First-principles data

TaW (space group Cmmm), under uniaxial strain of -3% in the [010] direction by MACE-MPA-0 (machine-learned potential) => lowest optical phonon at the zone centre (negative if imaginary) 125.1 cm⁻¹
PtTe4Ti (space group P2/m) by PBE+D3(BJ) => energy of formation -0.4 eV per atom
GeN8Si4Sn (space group Pm), under uniaxial strain of +2.4% in the [100] direction by GGA-PBE => longest distance from Sn to its first shell of neighbours 2.040 Å, mean transverse strain -0.607 %
AlNbO8Zr2 (space group I-4), uniaxial ε_[001] = -3%, ε_⊥ = 0 by r²SCAN (remark: doubtful) => hole mass (harmonic mean over directions) 1.635 m_e
MnO2 (space group P4_2nm), -3% equibiaxial strain in (001), other strain components zero by GGA-PBE => net moment 0.0 μB per atom
thortveitite-type As2Mg2O7, under uniaxial strain of -1% in the [100] direction by WC => mean electron mass 0.39 electron masses
Ge2OSeZr2 (space group P4mm), cell parameters taken from Zr2Ge2SO by GGA-PBE => mean distance to the nearest neighbour 2.551 Å, mean distance from the Se site to its 5 nearest neighbours 2.677 Å
MoN2Nb (space group P3m1) by GGA-PBE => density of states within about 0.2 eV of the Fermi level 0.336 states/eV per atom
Ba2TiTaO6 (space group P4/mmm), +1% biaxial strain in the (001) plane by GGA-PBEsol => strain normal to the (001) plane -0.616 %
Ag3BiS3 (space group R3c) by PET-OMat-S (machine-learned potential) => elastic constant C44 7.54 GPa, Poisson's ratio (Hill average) 0.349, longitudinal speed of sound in a polycrystal 2.265 km/s, transverse speed of sound in a polycrystal 1.089 km/s, elastic Debye temperature 127.0 K
Ge3Ni5 (space group C2/c), pressurized to 20 GPa by r²SCAN => volume 11 Å³ per atom
Y3Sc2InN6 (space group Cm), +4.5% shear strain between [100] and [010] by PET-OMat-S (machine-learned potential) => energy relative to the unstrained cell 7.597 meV/atom, shear stress 4.029 GPa
AlAs4In3 (space group Cm) by LDA => volume 26 Å³ per atom
AlFeLa2O6 (space group P4/mmm), pressurized to 5 GPa by GGA-PBE (remark: doubtful) => net moment 0.2 μB per atom
O5Ta2 (space group Cmmm) by GGA-PBE (remark: doubtful) => mean electron mass 0.41 electron masses
Ge7Sn (space group P3m1) by GFN1-xTB (tight binding) => elastic constant C44 23.87 GPa
HgK2O2 (space group I4/mmm) by GGA-PBEsol => lattice constant a 3.892 Å, lattice constant c 13.95 Å, density 4.886 g/cm³, mean distance to the nearest neighbour 2.239 Å, shortest distance from O to its first shell of neighbours 1.980 Å, longest distance from O to its first shell of neighbours 1.980 Å [experiment: a = 3.928, c = 13.88 Å (diffraction)]
VSe2, sheet, on the lattice of NbSe2 by LDA => largest spin moment on one atom 0.252 μB
I2InNaO6 (space group Pc), under biaxial strain of -0.75% in the (001) plane by GGA-PBEsol => energy relative to the unstrained cell 0.700 meV/atom, mean in-plane stress, positive in tension -0.529 GPa
SrFeCO2 (space group P4/mmm) by SevenNet-0 (machine-learned potential) => volume 12 Å³ per atom
InGaN2 (space group P-4m2) by GGA-PBE => volume 14 Å³ per atom
AlInO3 (space group Cm), under biaxial strain of +1.6% in the (010) plane by PET-OMAD-S (machine-learned potential) => volume 11 Å³ per atom
GeIn3S7Sb (space group P3m1) by HSE03 => theoretical band gap 0.6 eV
SnSi4C5 (space group P3m1) by GW (G₀W₀@PBE) => theoretical band gap 1.5 eV
CoMn2O4Rb2 (space group C2/c) by PBE+U => theoretical gap between filled and empty bands at the mesh's k-points, which can be wider than the band gap (0 if under 0.1 eV) 1.26 eV
Na2Pt (space group P6_3/mmc) by PET-OMat-S (machine-learned potential) => elastic constant C44 8.08 GPa, Poisson's ratio (Hill average) 0.337, longitudinal speed of sound in a polycrystal 2.651 km/s, transverse speed of sound in a polycrystal 1.315 km/s, elastic Debye temperature 157.6 K
CoPd (space group P3m1), under uniaxial strain of -0.75% in the [1-100] direction by GGA-PBEsol => lattice constant a 2.632 Å, lattice constant c 16.82 Å, density 10.83 g/cm³, mean distance to the nearest neighbour 2.538 Å, shortest distance from Pd to its first shell of neighbours 2.576 Å, longest distance from Pd to its first shell of neighbours 2.820 Å
CoCu4Ni2Pt (space group P4/mmm) by MACE-MPA-0 (machine-learned potential) => shear modulus (Hill average) 64.74 GPa, Young's modulus (Hill average) 171.6 GPa, elastic constant C11 205.8 GPa, elastic constant C12 148.5 GPa, elastic constant C13 137.4 GPa, elastic constant C33 214.6 GPa
Ba2O6TaY (space group P4/mmm), under uniaxial strain of -1% in the [110] direction by CHGNet 0.3.0 (machine-learned potential) => energy relative to the unstrained cell 1.040 meV/atom, uniaxial stress, positive in tension -2.147 GPa
GeN2Zn (space group R3m), under uniaxial strain of +2% in the [0001] direction by GGA-PBEsol => energy relative to the unstrained cell 3.869 meV/atom, uniaxial stress, positive in tension 5.524 GPa
KNb2O6Rb (space group P4/mmm), under uniaxial strain of -0.8% in the [001] direction by GGA-PBE (remark: doubtful) => hole mass (harmonic mean over directions) 1.512 m_e
GaS3Sb, nanosheet by revTPSS => ionization potential 6.0 eV